Computed values

aluminium monosulfide [P6₃/mmc, no. 194] | MGGAC | calculated smallest direct gap 3.155 eV
Al4NP2As [Pmm2], +1% uniaxial strain along [001], other dimensions held | hybrid DFT (HSE06) | calculated smallest direct gap 1.502 eV
zinc-blende boron monophosphide, -1.6% strain applied along the [001] axis | GFN1-xTB (tight binding) | calculated smallest direct gap 2.979 eV [measured: BP (F-43m): smallest direct gap = 4.25 eV (film, photo- and electroreflectance)]
GeInF5 [C2/c] | vdW-DF3-opt1 | calculated smallest direct gap 3.366 eV
RbNaTeCl6 [P312], on the lattice of RbNaTeBr6 | DD-RSH-CAM | calculated smallest direct gap 5.700 eV
ordered Cd₀.₂₅Zn₀.₇₅S [Amm2, no. 38], (001) plane strained biaxially by +1.6% | B3LYP | calculated smallest direct gap 3.089 eV [measured: Cd0.25Zn0.75S (alloy, P63mc): band gap = 3.2 eV (film, optical absorption)]
ordered AgIn₀.₅Ga₀.₅F₃ [C2/m, no. 12], in the Ag₂AuGaF₆ lattice | DFT (r2SCAN) (remark: doubtful: two programs disagree under PBEsol) | calculated smallest direct gap 1.053 eV
Zn₆S₃Se₂Te [P3m1, no. 156] | r2SCAN+rVV10 | calculated smallest direct gap 0.784 eV
PbCdSnS₃ [P3m1, no. 156], (0001) plane strained biaxially by +1.5% | DFT (r2SCAN) | calculated smallest direct gap 0.690 eV
B₃N₂P [I4̄m2, no. 119], (110) plane strained biaxially by -1.5% | DFT (r2SCAN) | calculated smallest direct gap 1.849 eV
KLa₂NbO₆ [C2/m, no. 12], +2% biaxial strain parallel to (001), zero out-of-plane strain | BLYP | calculated smallest direct gap 3.949 eV
ordered Mg₀.₈Zn₀.₂S₀.₄Se₀.₆ [Imm2, no. 44], (001) plane strained biaxially by -0.75% | HISS | calculated smallest direct gap 4.081 eV
WMo3Te8 [Imm2], +3% biaxial strain in the (010) plane, other dimensions held | rVV10 | calculated smallest direct gap 0.710 eV
B₄P₂AsSb [R3m, no. 160] | OFR2 | calculated smallest direct gap 1.519 eV
C [Fd-3m], +3.38% shear strain between [001] and [110] | N12 | calculated smallest direct gap 5.204 eV [measured: C (Fd-3m): smallest direct gap = 7.06 eV (extrapolated to 0 K, by spectroscopic ellipsometry, on type IIa diamond, or 7.14 eV by another analysis of the spectra)]
Lu₃O₄Br [P4/mmm, no. 123], in the La₃O₄Br lattice | rMS-RPBEl | calculated smallest direct gap 2.930 eV